LDA predicts that Eu (Im-3m) (remark: in its own antiferromagnetic order) has a net magnetic moment of 0.00 μB/atom.
HSE predicts that EuSe<sub>2</sub> (No. 140) has a net magnetic moment of 2.33 μB/atom. In the lab, it shows a saturation moment per atom of 2.333 μB (tetragonal, single crystal, in a saturating field, 2 K, isothermal magnetisation).